DFT results

compound & space group & system & measured & functional & remark & result \\
\hline
Mg$_3$ZrIr$_4$ & #123 & - & - & BEEF-vdW & - & cell volume per atom 16.0 A^3/atom \\
Li$_2$YO$_6$I & #148 & at p = 16 GPa & - & GGA-PBEsol & - & static k value 12.2 \\
W$_2$Nb$_2$Ge$_3$Si$_5$ & #99 & - & - & r²SCAN & - & electronic density of states near the Fermi level (within about 0.4 eV) 0.247 states/eV per atom \\
MgZnTe$_2$ & #26 & - & - & GGA-PBEsol & without LO-TO splitting & top zone-centre optical mode 258 1/cm \\
Mg$_2$NbAg$_3$ & #123 & - & - & MACE-MPA-0 (machine-learned potential) & without LO-TO splitting & top zone-centre optical mode 208 1/cm \\
magnesium orthogermanate & #74 & +1% strain applied along the [001] axis & unstrained Mg2GeO4 (Fd-3m): highest zone-centre phonon 777 cm⁻¹ (powder, Raman) & rigid-ion Morse (force field) & without LO-TO splitting & top zone-centre optical mode 885 1/cm \\
Mg2YAg3 & P4/mmm & - & - & OFR2 & - & cell volume per atom 19.4 A^3/atom \\
ZnZrIrNi & #216 & using the MgZrIrNi cell parameters & - & HSE06 & - & electronic density of states near the Fermi level (within about 0.2 eV) 0.287 states/eV per atom \\
Y$_2$AsSe & #59 & - & - & GGA-PBEsol & - & cell volume per atom 23.5 A^3/atom \\
Zr$_2$TiSiO$_8$ & #21 & - & - & HLE17 & doubtful & hole eff. mass (directional harmonic avg.) 3.261 m_e \\
LaScCuSi$_2$ & #119 & - & - & PET-MAD-S 1.6 (machine-learned potential) & - & bulk modulus B 78 GPa \\
ordered Rb₀.₅K₁.₅NaAs & P3m1, #156 & ε_[11-20] = -1%, uniaxial & - & TPSS & - & computed band-gap energy 0.25 eV \\
Zn3ScS4 & Cmmm & - & - & N12 & - & enthalpy of formation -0.74 eV per atom \\
Cs$_2$Rb$_2$Au$_2$AsP & #6 & - & - & GGA-PBEsol & - & longitudinal acoustic velocity (polycrystalline average) 2.183 km s⁻¹; isotropic aggregate V$_S$ 1.070 km s⁻¹; Debye temperature from elastic constants 111.8 K \\
Ca$_2$IrCdC & #123 & - & - & HSE06 & - & enthalpy of formation -0.33 eV per atom \\
Cs$_3$RbCu$_2$P$_2$ & #6 & (100)-plane biaxial strain: -3.6%, cell clamped out of plane & - & r²SCAN & doubtful & mean high-frequency relative permittivity 6.376; directionally averaged long-wavelength refractive index 2.525 \\